DFT results

Zr₂N (#136), (1 1 0)-oriented surface / the study of a molecule's splitting in DFT (r2SCAN, on a path from the gas that only a learned potential relaxed) (remark: on (110)) / r2SCAN H₂(g) dissociative chemisorption barrier: 0 eV
PtTe₇Se₃₂ (#1) / r2SCAN+rVV10 / magnetic moment per atom: 0.00 Bohr magnetons per atom
Sr₂CaWO₆ (#14) / DFT-r2SCAN / heat of formation: -3.06 eV atom⁻¹
Cu2ZnSnTe3S (Cm) / r2SCAN+rVV10 / heat of formation: -0.31 eV atom⁻¹
hexagonal gallium nitride / the study of doping limits (r2SCAN, against HSE06's band edges) / n-type doping limit below the CBM: -1.21 eV / p-type dopability limit above the valence band edge: 0.14 eV / min(n-type doping limit below CBM, p-type doping limit above VBM): -1.21 eV
Mg₄Al₃Cr₄AsS₁₆ (#10), (0 0 1)-oriented surface / DFT-r2SCAN / surface energy γ: 0.64 J m⁻²
LiAlF₄ (lithium tetrafluoroaluminate) (#14) / r2SCAN+rVV10 / theoretical band gap E_g: 8.80 eV
Hf₂ZrN₄ (#227) / DFT-r2SCAN / magnetic moment per atom: 0.00 Bohr magnetons per atom
alpha-ferrous sulfate / r2SCAN+U / mass per unit volume: 3.61 g/cc / energy relative to competing phases: -64 meV per atom [observed: density 3.65 g/cm³ (α, CrVO4 type, powder, X-ray density)]
CdInGeAs3 (Cm) / DFT-HSE06 / theoretical band gap E_g: 0.00 eV
ordered Ta₀.₇₅Nb₀.₂₅ (#123) / DFT-r2SCAN / heat of formation: 0.00 eV atom⁻¹
Rb₂MnAs₂ (#72) / DFT-r2SCAN / bulk elastic modulus: 20 GPa
Ca₃VN₃ (#63) / DFT-r2SCAN / mean atomic volume: 15.8 Å3/atom [observed: volume 16.04 Å³/atom (diffraction)]
Sc4Te5 (C2/m), (31-2) surface / DFT-r2SCAN / surface energy γ: 0.35 J m⁻²
RbAgO₂ (#63) / DFT-r2SCAN / mean atomic volume: 21.2 Å3/atom
V4C3 (Cmmm) / revTPSS / mean atomic volume: 9.8 Å3/atom
Sc6N5 (C2/m), interstitial He / DFT-r2SCAN / net spin moment change of the simulation cell after inserting one helium atom: 0.00 Bohr magnetons
NbGe (#198), (2 0 1)-oriented surface / DFT-PBEsol / work function: 4.30 eV
beta-aluminum telluride / r2SCAN+rVV10 / theoretical offset of the lowest direct gap above the band gap E_g in a free-standing single layer: 0.12 eV / single-layer E_vac − E_VBM (E_vac − E_F for a metal): 5.19 eV / vacuum potential step across an isolated monolayer: 0.00 eV / theoretical bandgap difference ΔE_g (isolated layer minus bulk crystal): 0.09 eV / net magnetic moment per unit area of a freestanding monolayer: 0 μB per nm²
CrIrO₄ (#65), double counting: following, kelvin: 1000 / r2SCAN+DMFT at 1000 K / smaller of the magnetic-ion shares of the valence and conduction band edge states in DMFT, taken as 0 when no gap exists or a wide band sets it: 0.00 %
Zr₆Ti₄Al₃Sb₃ (#189), (101̄1)-oriented surface / DFT-r2SCAN / surface energy γ: 1.83 J m⁻²
BaIrO₃ (barium iridate) (#15) / r2SCAN+rVV10 / mass per unit volume: 9.28 g/cc / energy relative to competing phases: 27 meV per atom / cohesive energy: 5.52 eV atom⁻¹ / Fermi-level density of states: 0.40 per eV per atom [observed: density 9.17 g/cm³ (6H, crystallographic density)]
Mg₂ZrCu (#123) / DFT-r2SCAN / bulk elastic modulus: 70 GPa
ScRuGa₃ (#221) / DFT-r2SCAN / heat of formation: -0.61 eV atom⁻¹
KBO₂ (potassium metaborate) (#167) / DFT-HSE06 / theoretical smallest valence-to-conduction band separation at the same k-point: 5.98 eV
K₃I₂Br (#164), (101̄2)-oriented surface / r2SCAN+rVV10 / surface energy γ: 0.17 J m⁻²
LuCo8O4(PO4)3F4 (P1) / r2SCAN+U / bulk elastic modulus: 104 GPa
Sr₃Fe₂O₅ (#71) / r2SCAN+rVV10 / heat of formation: -2.45 eV atom⁻¹
monazite-type BiPO4 (P21/c) / DFT-HSE06 / theoretical band gap E_g: 5.33 eV [observed: band gap 3.92 eV (powder, diffuse reflectance)]
RbHfF₅ (#64) / DD-RSH-CAM with spin-orbit coupling / theoretical band gap E_g: 13.18 eV
Ba₂CoZr₃F₂₀ (#1) / DFT-HSE06 / theoretical band gap E_g: 2.99 eV
N₃S₃F₃ (trithiazyl trifluoride) (#148) / a fit to the RPA's screening (on r2SCAN's bands) / inverse screening length μ: 1.34 Å⁻¹